When CoGaSn2Sb3 [P-1] is calculated with r²SCAN+rVV10, the V/N is 26.5 A^3/atom.
We ran r²SCAN+rVV10 on AuSiNS [Pna21] and found that its V/N is 17.4 A^3/atom.
We ran r2SCAN meta-GGA on SrBi2NiSe5 [P-1] and found that its V/N is 29.4 A^3/atom.
We ran r²SCAN+rVV10 on FePb2Sb [P4/nmm] and found that its V/N is 26.4 A^3/atom.
We ran r2SCAN meta-GGA on ThC [P-3m1] and found that its V/N is 19.1 A^3/atom. In the lab, ThC (Fm-3m) shows a volume of 24.46 Å³/atom (diffraction).
We ran r2SCAN meta-GGA on Cu2MoO5 [P-1] and found that its V/N is 10.9 A^3/atom.
When AgInS2 [Cm] is calculated with r2SCAN meta-GGA, the V/N is 22.2 A^3/atom. As measured, AgInS2 (R-3m) has a volume of 19.76 Å³/atom (diffraction).
We ran r²SCAN+rVV10 on ZnRh2SnO6 [C2/m] and found that its V/N is 11.4 A^3/atom.
We ran r²SCAN+rVV10 on CsVSe2 [I4122] and found that its V/N is 36.9 A^3/atom.
When LiMgGaAlPbBi [Pm] is calculated with r2SCAN meta-GGA, the V/N is 24.4 A^3/atom.
We ran r2SCAN meta-GGA on La2Sn2Te [I4/mmm] and found that its V/N is 31.8 A^3/atom.
We ran r2SCAN meta-GGA on TiWSn2 [C2/m] and found that its V/N is 21.1 A^3/atom.
We ran r²SCAN+rVV10 on LiZnIn3Bi4 [P3m1] and found that its V/N is 32.4 A^3/atom.
When Zn3AlCrN4 [Pmn21] is calculated with r2SCAN meta-GGA, the V/N is 11.7 A^3/atom.
We ran r2SCAN meta-GGA on Y4CoSi2 [P-6] and found that its V/N is 23.2 A^3/atom.
We ran r²SCAN+rVV10 on MoNi2ZnP3 [Pm] and found that its V/N is 13.7 A^3/atom.
When MgNb2Si [I4/mcm] is calculated with r2SCAN meta-GGA, the V/N is 16.9 A^3/atom.
We ran r²SCAN+rVV10 on HfSnO4 [Pca21] and found that its V/N is 11.0 A^3/atom.
When YZn2MoO6 [Pca21] is calculated with r2SCAN meta-GGA, the V/N is 12.1 A^3/atom.
We ran r2SCAN meta-GGA on HfTi2N4 [R-3m] and found that its V/N is 13.7 A^3/atom.
When K3In2 [P4132] is calculated with r2SCAN meta-GGA, the V/N is 39.0 A^3/atom.
We ran r²SCAN+rVV10 on Ag2TiSnO6 [Pn-3] and found that its V/N is 11.3 A^3/atom.
We ran r²SCAN+rVV10 on Y2FeS4 [Pbam] and found that its V/N is 20.6 A^3/atom.
We ran r²SCAN+rVV10 on InAlNbSe5 [P-1] and found that its V/N is 24.3 A^3/atom.
We ran r2SCAN meta-GGA on Nb2HgZn2Al2Si2 [P-1] and found that its V/N is 16.7 A^3/atom.
When Cs2TlGaO4 [I-4] is calculated with r²SCAN+rVV10, the V/N is 19.4 A^3/atom.
We ran r2SCAN meta-GGA on Cu2RhO2F [P2/m] and found that its V/N is 12.3 A^3/atom.
When CaTaWC [Cmcm] is calculated with r2SCAN meta-GGA, the V/N is 19.5 A^3/atom.
When NiMoO4 [P-421m] is calculated with r²SCAN+U, the V/N is 10.7 A^3/atom.
We ran r2SCAN meta-GGA on MoMnC [Pmn21] and found that its V/N is 11.6 A^3/atom.
We ran r²SCAN+rVV10 on Sc2MgGeP4 [Pm] and found that its V/N is 20.2 A^3/atom.
When Hf3NbH8 [Pm-3m] is calculated with r2SCAN meta-GGA, the V/N is 8.5 A^3/atom.